DFT results

| crystal | space group | lab value | functional | remark | result |
|---|---|---|---|---|---|
| titanite-type MnO<sub>5</sub>Si<sub>2</sub> | - | - | HSE06 hybrid DFT | - | computed direct gap E<sub>g</sub>^dir 5.40 eV; density 4.06 g/cc; formation energy ΔE<sub>cp</sub> relative to the most competing phases 95 meV/atom |
| LuAc2ScO6 | P21/c | - | HSE06 hybrid DFT | - | computed direct gap E<sub>g</sub>^dir 6.09 eV; density 8.76 g/cc; formation energy ΔE<sub>cp</sub> relative to the most competing phases 8 meV/atom |
| LaZn<sub>5</sub> | P6/mmm, hexagonal | formation enthalpy = -188 kJ/mol, or -0.325 eV per atom (give or take 0.039, at 298 K, by solution calorimetry in tin) | GGA-PBE | - | formation enthalpy -0.3 eV/atom |
| Fe<sub>2</sub>O<sub>5</sub>P | C2/c, monoclinic | - | a study of an altermagnet's splitting in HSE06 (with PBE+U's k-mesh correction) | - | mean AM spin splitting at the HSE06 level 0.244 eV |
| AgBiSr | P6<sub>3</sub>/mmc, hexagonal | - | r2SCAN+rVV10 | - | net magnetic moment μ 0.0 μ_B/atom |
| F<sub>6</sub>InP | R-3m, rhombohedral | - | DD-r2SCANH with spin-orbit coupling | - | computed electronic band gap 7.8 eV |
| B<sub>2</sub>Mg<sub>3</sub> | P6<sub>3</sub>/mmc, hexagonal | - | r2SCAN meta-GGA | - | bulk modulus K 79 GPa |
| AuEu | Pnma, orthorhombic | - | r2SCAN meta-GGA | - | atomic volume 27 Å³/atom |
| BaBeSi2Te6 | P1 | - | r2SCAN+rVV10 | - | computed direct gap E<sub>g</sub>^dir 1.68 eV |
| As<sub>6</sub>Ru<sub>7</sub>Sc<sub>2</sub>Ti<sub>2</sub> | Fmmm, orthorhombic | - | r2SCAN meta-GGA | the magnetic order is undecided | largest atomic magnetic moment 0.16 Bohr magnetons; magnetization 0.06 T; absolute value of the spin polarization at E<sub>F</sub> 5 %; min(E<sub>non</sub>-FM) − E<sub>FM</sub> 1 meV per magnetic atom |
| Cl<sub>3</sub>Co<sub>2</sub>H | P6<sub>3</sub>22, hexagonal | - | r2SCAN+U | - | atomic volume 28 Å³/atom |
| CuGeLi | Amm2, orthorhombic | - | r2SCAN meta-GGA | - | formation enthalpy -0.2 eV/atom |
| Li<sub>3</sub>Mo<sub>2</sub>N<sub>4</sub> | P3m1, trigonal | - | r2SCAN meta-GGA | - | atomic volume 9 Å³/atom |
| VF2 | Pbcn | VF2 (tetragonal, P42/mnm): density = 3960 kg/m³, or 3.96 g/cm³ | r2SCAN+U+rVV10 | - | density 4.07 g/cc |
| H<sub>7</sub>Mg<sub>2</sub>Tc | C2/c, monoclinic | - | r2SCAN meta-GGA | - | computed direct gap E<sub>g</sub>^dir 3.28 eV |
| zinc-blende HgSe | F-43m | formation enthalpy = -43.3 kJ/mol | GGA-PBE | - | formation enthalpy -0.2 eV/atom |